Formula	Symmetry	Case	Theory	Remark	Result	lab value
Sn2GeSiO8	#44	antimony dopant on a tin site (Sb_Sn) (site 1 of 2), 1-in-8 replacement	DFT (PBEsol)	-	computed largest eigenvalue gap in the neighborhood of the Fermi level 1.384 eV; computed gap between the highest occupied and lowest unoccupied levels 0.000 eV	-
(11-20) InYTeSe surface	#160	film 8.4 angstroms in thickness	hybrid DFT (HSE06)	-	electron affinity (EA) 2.99 eV	-
rock-salt PbTe	-	aluminum dopant on a lead site (Al_Pb), 1-in-16 replacement	hybrid DFT (HSE06)	-	computed largest eigenvalue gap in the neighborhood of the Fermi level 0.238 eV; computed gap between the highest occupied and lowest unoccupied levels 0.000 eV; net magnetic moment of the simulation cell (spin only) 1 μB; largest atomic spin magnetic moment 0.129 μB	undoped PbTe (Fm-3m): band gap 0.29 eV (bulk)
Ti2IrNiGe2 (titanium iridium nickel germanide)	#31	(100) surface plane, film 3.9 angstroms in thickness	DFT (PBE)	-	DOS within ~0.2 eV of E_F 0.921 states/eV per atom	-
(11-20) hexagonal WO3 surface	#191	film 8.7 angstroms in thickness	DFT (PBE)	-	surface energy σ 1.25 J/m2	-
Hf5CN4	I4/m	-	MACE-MPA-0 (machine-learned potential)	without LO-TO splitting	highest optical phonon frequency at Γ 545 cm⁻¹	-
Ru3Ga intermetallic	#194	(0001) surface plane, film 6.5 angstroms in thickness	BLYP	-	DOS within ~0.2 eV of E_F 1.268 states/eV per atom; spin polarization near the Fermi level -14.85 %; largest atomic spin magnetic moment 0.250 μB	-
zinc-blende SiGe	-	-	GFN1-xTB (tight binding)	-	longitudinal acoustic velocity (polycrystalline average) 5.971 km/s; isotropic aggregate V_S 3.299 km/s; θ_D from the mean sound velocity 384.1 K	-
Sn4Pb2S3Se3	#6	neutral sulfur-on-tin antisite (S_Sn) (site 4 of 4), 24-atom cell, chemical potentials of the pure elements	MACE-MPA-0 (machine-learned potential)	-	E_f 1.72 eV	-
Zn3Be2S4Se	#160	neutral vacancy on the sulfur sublattice (V_S) (site 4 of 4), 40-atom cell, chemical potentials of the pure elements	DFT (r2SCAN)	-	E_f 4.03 eV	-
(10-10) hexagonal GaInO3 surface	-	film 8.6 angstroms in thickness	DFT (PBE)	-	valence band maximum below the vacuum level 6.04 eV	-
Li2AuGa intermetallic	#216	(110) surface plane, film 4.4 angstroms in thickness	DFT (PBEsol)	-	surface energy σ 0.81 J/m2	-
AgCuAl3	P3m1	-	PET-MAD-S 1.6 (machine-learned potential)	-	cell volume per atom 16.2 Å3/atom	-
Ta2Mo intermetallic	#69	(001) surface plane, film 6.8 angstroms in thickness	DFT (PBE)	-	DOS within ~0.2 eV of E_F 1.171 states/eV per atom	-
BiSbSeTe2	-	nanosheet	hybrid DFT (HSE06)	-	electron affinity (EA) 4.29 eV	-
Hf3TiO8 (hafnium titanium oxide)	#42	bismuth dopant on a hafnium site (Bi_Hf) (8-fold site), 1-in-6 replacement	DFT (PBE)	doubtful: the moment doesn't fit the electron count, so bands are partly filled on this k-mesh	net magnetic moment of the simulation cell (spin only) 0.664 μB; largest atomic spin magnetic moment 0.076 μB	-
(010) ζ-Fe2N-type W2C surface	-	film 6.0 angstroms in thickness	PET-OMAD-S (machine-learned potential)	-	surface energy σ 3.46 J/m2	-
BiSbTe3	C2/m	sheet, 1 layer	PET-OMAD-S+D3(BJ) (machine-learned potential)	-	energy of cleavage 0.75 J/m2	-
Mn2V2O7 (manganese vanadium oxide)	#12	-	DFT (PBEsol)	-	largest atomic spin magnetic moment 4.014 μB	Mn2V2O7 (alpha, triclinic, P-1): ordered moment 5.19 μB (single crystal, for Mn, 4 K, single-crystal neutron diffraction refinement)
(11-20) SbAs surface	#160	film 14.2 angstroms in thickness	DFT (r2SCAN)	-	mean distance to the closest neighbouring atom 2.632 Å; slab thickness between the outermost nuclei 11.96 Å; shortest nearest-neighbor distance 2.571 Å	-
HfSn2GeN4	#8	vanadium dopant on a germanium site, 1-in-4 replacement	DFT (PBE)	-	lattice parameter a 9.530 Å; b-axis lattice constant 5.913 Å; length of lattice vector c 5.347 Å; average of the 4 shortest interatomic distances from the doping site 1.879 Å; volumetric strain based on volume per atom 0.090 %	-
LaSi2NbO8	I-4m2	-	SevenNet-0 (machine-learned potential)	-	cell volume per atom 12.2 Å3/atom	-
Cu2InAlO4 (copper indium aluminum oxide)	#164	(10-10) surface plane, film 13.3 angstroms in thickness	r2SCAN+rVV10	doubtful: it includes the strain energy of another functional's geometry	surface energy σ 0.72 J/m2	-
SnSiGe2	I-42d	(110) surface, 4.2 Å film, hydrogen-capped	DFT (PBE)	-	γ (relative to bulk and molecular H2) 0.312 J/m2	-